Task: estimate the r²SCANh result for the point defect Y_{Sc} in ScGaAlN3 (No. 36) (substitution level 1/4).
Answer: calculated width of the largest electronic gap close to EF 3.853 eV and calculated E_LUMO − E_HOMO 3.853 eV

Task: estimate the r²SCAN+D3(BJ) result for the point defect In_{Si} in SiTe2 (No. 15) (substitution level 1/12).
Answer: calculated width of the largest electronic gap close to EF 0.423 eV and calculated E_LUMO − E_HOMO 0.000 eV

Task: estimate the DFT-HSE06 result for low-pressure Mg3BN3.
Answer: calculated width of the largest electronic gap close to EF 2.591 eV and calculated E_LUMO − E_HOMO 2.591 eV

Task: estimate the M08-SO result for the neutral point defect Te_{i} in CsAlTe3 (No. 14) (40-atom simulation cell).
Answer: calculated width of the largest electronic gap close to EF 3.815 eV and calculated E_LUMO − E_HOMO 3.815 eV

Q: What does DFT-HSE06 give for Br substituting for P in chalcopyrite CdGeP2 (I-42d) (1 in 16)?
A: The calculated width of the largest electronic gap close to EF is 0.933 eV and the calculated E_LUMO − E_HOMO is 0.933 eV.
In experiments on undoped CdGeP2 (I-42d), the band gap is 1.7 eV (single crystal, absorption edge and electroreflectance).

Q: What does HISS give for Bi substituting for Sn in a sheet of SnTeS4 (1 in 12)?
A: The calculated width of the largest electronic gap close to EF is 1.534 eV and the maximum site-projected spin moment is 0.062 Bohr magnetons.

Q: What does HSEsol give for KAgSe (No. 129)?
A: The calculated width of the largest electronic gap close to EF is 1.309 eV and the calculated E_LUMO − E_HOMO is 1.309 eV.

Task: estimate the DD-r²SCANH result for CsBi2Br7 (No. 2).
Answer: calculated width of the largest electronic gap close to EF 4.771 eV and calculated E_LUMO − E_HOMO 4.771 eV